First-principles data

Mo8W2Nb (space group No. 12), -1.2% biaxial strain in the (001) plane; DFT-r2SCAN; lattice parameter a 12.91 Å; cell parameter along the b axis 4.426 Å; cell parameter along the c axis 6.953 Å; density 11.79 g/cc; mean NN distance 2.702 Å; shortest Nb nearest-neighbour distance 2.731 Å
CoNi3Al2 (space group P4mm); DFT-PBEsol; lattice parameter a 2.791 Å; cell parameter along the c axis 8.612 Å; density 7.150 g/cc; mean NN distance 2.431 Å
ReW3S8 (space group No. 187); r²SCAN+D3(BJ); lattice parameter a 3.179 Å; cell parameter along the c axis 24.58 Å; density 7.671 g/cc; mean NN distance 2.401 Å; shortest S nearest-neighbour distance 2.382 Å; longest S bond length in the first coordination shell 2.408 Å
In3Co (space group No. 136), +0.75% uniaxial strain along [110]; DFT-r2SCAN; lattice parameter a 6.832 Å; cell parameter along the c axis 7.062 Å; density 8.130 g/cc; mean NN distance 2.600 Å; shortest Co nearest-neighbour distance 2.583 Å; longest Co bond length in the first coordination shell 2.964 Å; vs lab value: unstrained In3Co (P42/mnm): a = 6.834, c = 7.092 Å (diffraction)
GaNiCr4C2 (space group No. 187), -0.75% uniaxial strain along [11-20]; DFT-r2SCAN; lattice parameter a 2.823 Å; cell parameter along the c axis 12.27 Å; density 7.102 g/cc; mean NN distance 2.100 Å; shortest Ni nearest-neighbour distance 2.530 Å; longest Ni bond length in the first coordination shell 2.823 Å
NiSrBaSbO6 (space group No. 216); DFT-r2SCAN; lattice parameter a 7.930 Å; density 6.678 g/cc; mean NN distance 2.137 Å
Ir3FeHf4 (space group No. 139); DFT-PBEsol; lattice parameter a 4.519 Å; cell parameter along the c axis 13.11 Å; density 16.70 g/cc; mean NN distance 2.748 Å
TaGd6O12 (space group No. 148); DFT-PBEsol; lattice parameter a 9.833 Å; cell parameter along the c axis 9.380 Å; density 8.350 g/cc; mean NN distance 2.140 Å
Cu2GeSSe2 (space group No. 36); DFT-HSE06; lattice parameter a 11.68 Å; cell parameter along the b axis 6.716 Å; cell parameter along the c axis 6.351 Å; density 5.198 g/cc; mean NN distance 2.313 Å; shortest Cu nearest-neighbour distance 2.307 Å
wurtzite gallium arsenide, -1.5% biaxial strain in the (11-20) plane; DFT-HSE06; lattice parameter a 3.966 Å; cell parameter along the c axis 6.494 Å; density 5.364 g/cc; mean NN distance 2.432 Å; shortest Ga nearest-neighbour distance 2.432 Å; longest Ga bond length in the first coordination shell 2.446 Å; vs lab value: unstrained GaAs (P63mc): a = 3.989, c = 6.564 Å (powder); unstrained GaAs (zincblende, F-43m): density = 5.36 g/cm³
In3B2SbAs4 (space group No. 44), -1.2% uniaxial strain along [100]; DFT-r2SCAN; lattice parameter a 3.843 Å; cell parameter along the b axis 3.990 Å; cell parameter along the c axis 29.96 Å; density 5.694 g/cc; mean NN distance 2.381 Å; shortest In nearest-neighbour distance 2.569 Å
VSn2 (space group Fddd); DFT-r2SCAN; lattice parameter a 5.505 Å; cell parameter along the b axis 9.427 Å; cell parameter along the c axis 18.64 Å; density 7.921 g/cc; mean NN distance 2.777 Å; vs lab value: a = 5.485, b = 9.488, c = 18.667 Å (diffraction, on the paper's own axes)
yttrium zirconate (space group No. 227); DFT-HSE06; lattice parameter a 10.47 Å; density 5.466 g/cc; mean NN distance 2.128 Å; shortest Y nearest-neighbour distance 2.267 Å; longest Y bond length in the first coordination shell 2.499 Å
Zn3CdTe4 (space group No. 121); DFT-PBEsol; lattice parameter a 6.177 Å; cell parameter along the c axis 12.33 Å; density 5.783 g/cc; mean NN distance 2.650 Å
CdNaI3 (space group No. 148), -1% biaxial strain in the (0001) plane; DFT-HSE06; lattice parameter a 7.637 Å; cell parameter along the c axis 21.86 Å; density 4.657 g/cc; mean NN distance 3.017 Å; shortest Cd nearest-neighbour distance 2.981 Å; longest Cd bond length in the first coordination shell 3.029 Å
Gd2CuO4 (space group I4/mmm); DFT-PBEsol; lattice parameter a 3.858 Å; cell parameter along the c axis 11.78 Å; density 8.370 g/cc; mean NN distance 2.118 Å; shortest Cu nearest-neighbour distance 1.929 Å; longest Cu bond length in the first coordination shell 1.929 Å; vs lab value: a = 3.892, c = 11.878 Å (295 K, X-ray diffraction)
FeGaAl (space group I4mm), at 8 GPa; DFT-HSE06; lattice parameter a 2.960 Å; cell parameter along the c axis 8.167 Å; density 7.081 g/cc; mean NN distance 2.442 Å; shortest Ga nearest-neighbour distance 2.467 Å; longest Ga bond length in the first coordination shell 2.960 Å
Al2Mg2S2Se3 (space group No. 164); r²SCAN+D3(BJ); lattice parameter a 3.800 Å; cell parameter along the c axis 15.63 Å; density 3.429 g/cc; mean NN distance 2.371 Å
Ga2TeSe4 (space group No. 87), -1% uniaxial strain along [001]; DFT-HSE06; lattice parameter a 7.698 Å; cell parameter along the c axis 6.386 Å; density 5.116 g/cc; mean NN distance 2.482 Å; shortest Ga nearest-neighbour distance 2.427 Å; longest Ga bond length in the first coordination shell 2.427 Å
Sr4SiGe3 (space group Cm); DFT-r2SCAN; lattice parameter a 9.662 Å; cell parameter along the b axis 8.308 Å; cell parameter along the c axis 6.172 Å; density 4.345 g/cc; mean NN distance 2.923 Å; ∠(a, c) of the conventional cell 113.0 °
PdPtCo6 (space group No. 123), +2.4% uniaxial strain along [110]; DFT-PBEsol; lattice parameter a 3.644 Å; cell parameter along the c axis 7.086 Å; density 11.56 g/cc; mean NN distance 2.539 Å; shortest Pt nearest-neighbour distance 2.546 Å; longest Pt bond length in the first coordination shell 2.606 Å
Na2CrO4 (space group R-3), +1% biaxial strain in the (0001) plane; DFT-r2SCAN; lattice parameter a 14.93 Å; cell parameter along the c axis 9.884 Å; density 2.536 g/cc; mean NN distance 1.827 Å; shortest O nearest-neighbour distance 1.638 Å; longest O bond length in the first coordination shell 1.650 Å; vs lab value: unstrained Na2CrO4 (orthorhombic, Cmcm): density = 2.723 g/cm³ (298 K)
beta-lithium orthotantalate, at 2.5 GPa; DFT-r2SCAN; lattice parameter a 8.397 Å; cell parameter along the b axis 8.425 Å; cell parameter along the c axis 9.229 Å; density 6.073 g/cc; mean NN distance 1.969 Å; shortest O nearest-neighbour distance 1.881 Å; vs lab value: Li3TaO4 (C2/c): a = 8.508, b = 8.516, c = 9.338 Å (diffraction, on the paper's own axes)
Zr4Ag (space group C2/m); DFT-r2SCAN; lattice parameter a 11.09 Å; cell parameter along the b axis 3.264 Å; cell parameter along the c axis 7.823 Å; density 7.137 g/cc; mean NN distance 2.983 Å; ∠(a, c) of the conventional cell 129.0 °
Ti2Si2MoC5 (space group P3m1); DFT-r2SCAN; lattice parameter a 3.189 Å; cell parameter along the c axis 13.60 Å; density 4.270 g/cc; mean NN distance 1.944 Å
CdCl2-type CoCl2 (space group R-3m); r²SCAN+rVV10; lattice parameter a 3.518 Å; cell parameter along the c axis 17.09 Å; density 3.530 g/cc; mean NN distance 2.426 Å; minimum nearest-neighbour distance for Co 2.426 Å; vs lab value: a = 3.544 Å (CdCl2 type), density = 3.36 g/cm³ (hexagonal, 298 K)
Al2Ga3As5 (space group No. 119), -1% biaxial strain in the (001) plane; DFT-r2SCAN; lattice parameter a 3.974 Å; cell parameter along the c axis 28.55 Å; density 4.697 g/cc; mean NN distance 2.446 Å; shortest Ga nearest-neighbour distance 2.445 Å; longest Ga bond length in the first coordination shell 2.449 Å
C6H6N2O2Te (space group P-1), +1% biaxial strain in the (001) plane; r²SCAN+D3(BJ); lattice parameter a 4.942 Å; cell parameter along the b axis 6.232 Å; cell parameter along the c axis 12.96 Å; density 2.254 g/cc; mean NN distance 1.184 Å; shortest O nearest-neighbour distance 0.991 Å
CuNi2Pd4Co (space group No. 99), +2% biaxial strain in the (001) plane; DFT-PBEsol; lattice parameter a 2.725 Å; cell parameter along the c axis 13.88 Å; density 10.73 g/cc; mean NN distance 2.583 Å; shortest Pd nearest-neighbour distance 2.574 Å; longest Pd bond length in the first coordination shell 2.725 Å
Pd4CaO8 (space group No. 166); DFT-r2SCAN; lattice parameter a 6.189 Å; cell parameter along the c axis 16.62 Å; density 5.366 g/cc; mean NN distance 2.066 Å; shortest O nearest-neighbour distance 2.021 Å; longest O bond length in the first coordination shell 2.168 Å
Pb2CGe (space group R3m), -1.5% uniaxial strain along [0001]; DFT-r2SCAN; lattice parameter a 4.108 Å; cell parameter along the c axis 20.54 Å; density 8.280 g/cc; mean NN distance 2.419 Å; shortest Ge nearest-neighbour distance 2.651 Å; longest Ge bond length in the first coordination shell 2.741 Å
CuLaSrS3 (space group No. 63), -1.6% uniaxial strain along [010]; DFT-r2SCAN; lattice parameter a 4.070 Å; cell parameter along the b axis 12.76 Å; cell parameter along the c axis 10.91 Å; density 4.529 g/cc; mean NN distance 2.546 Å; shortest La nearest-neighbour distance 2.865 Å